Compound & Space group & Case & Method & Mean atomic volume [Å³/atom] & lab value \\
\hline
Pb6SiO8 & No. 216 & - & DFT (r2SCAN) & 20 & - \\
Y2LaCu & P4mm & - & DFT (LDA) & 26 & - \\
Ta2O5 & No. 65 & at 4.5 GPa & DFT (PBEsol) & 14 & Ta2O5 (Pmmm) at ambient pressure: volume = 12.73 Å³/atom (diffraction) \\
Al2CO & P-4m2 & +3% biaxial strain in the (001) plane & DFT (PBEsol) & 11 & - \\
ScAg3As2O8 & C2/m & at 8 GPa & SevenNet-0 (machine-learned potential) & 13 & - \\
ordered Rb0.6Na0.4I & No. 71 & - & DFT (r2SCAN) & 42 & - \\
SrAuIn2Ge & No. 107 & - & rev-vdW-DF2 & 25 & - \\
TeO3 & R-3c & +1% uniaxial strain along [0001] & DFT (PBEsol) & 12 & unstrained TeO3 (R-3c): volume = 11.27 Å³/atom (diffraction) \\
InN & F-43m & -1.2% biaxial strain in the (001) plane & DFT (LDA) & 15 & unstrained InN (P63mc): volume = 15.39 Å³/atom (diffraction) \\
Pt & No. 194 & - & PET-OMat-S (machine-learned potential) & 16 & Pt (Fm-3m): volume = 15.08 Å³/atom (diffraction) \\
ordered Sn0.75Ge0.25 & No. 225 & - & vdW-DF-cx & 25 & - \\
BaAgSeF & P4/nmm & +1% uniaxial strain along [100] & hybrid DFT (HSE06) & 23 & - \\